Computed values

Within PET-MAD-S 1.6 (machine-learned potential), Zn3Cd3C2S2 (space group #35) is found to have a lowest optical phonon at the zone centre (negative if imaginary) of 21.44 cm⁻¹.
ordered PdGe0.5Si0.5 (space group #31) ((100) plane strained biaxially by -1%) was studied in PBEsol, where its longest distance from Si to its first shell of neighbours equals 2.864 Å and its strain normal to the (100) plane equals 1.674 %.
Within PBE, Ir4InLiO8 (space group #216) ((001) plane strained biaxially by +1%) is found to have a volume of 12.7 Å³ per atom.
Within PBE, Ta2ScLuO8 (space group #5) ((001) plane strained biaxially by -2%) is found to have a lattice constant a of 6.735 Å, a lattice constant b of 10.63 Å, a lattice constant c of 5.026 Å, a density of 8.554 g/cm³, a mean distance to the nearest neighbour of 1.959 Å and a shortest distance from O to its first shell of neighbours of 1.871 Å.
Within LDA, AlFe (space group #221) (under uniaxial strain of -2% in the [001] direction) is found to have a density of states within about 0.2 eV of the Fermi level of 1.093 states/eV per atom, a mean Fermi velocity of 3.184 10⁵ m/s, a spin polarisation near the Fermi level of -64.28 % and a largest spin moment on one atom of 0.684 μB. When unstrained AlFe (Pm-3m) is measured, the ordered moment is 0 μB (for Fe).
Within r²SCAN+D3(BJ), TiSiO4 (space group #65) is found to have a formation energy of -3.08 eV per atom.
Within GFN1-xTB (tight binding), V5CN4 (space group #87) is found to have a volume of 8.4 Å³ per atom.
Within r2SCAN, InGaSe3 (space group C2/m) (on the lattice of InGaS3) is found to have a mean distance to the nearest neighbour of 2.485 Å and a mean distance from the Se site to its first shell of neighbours of 2.519 Å.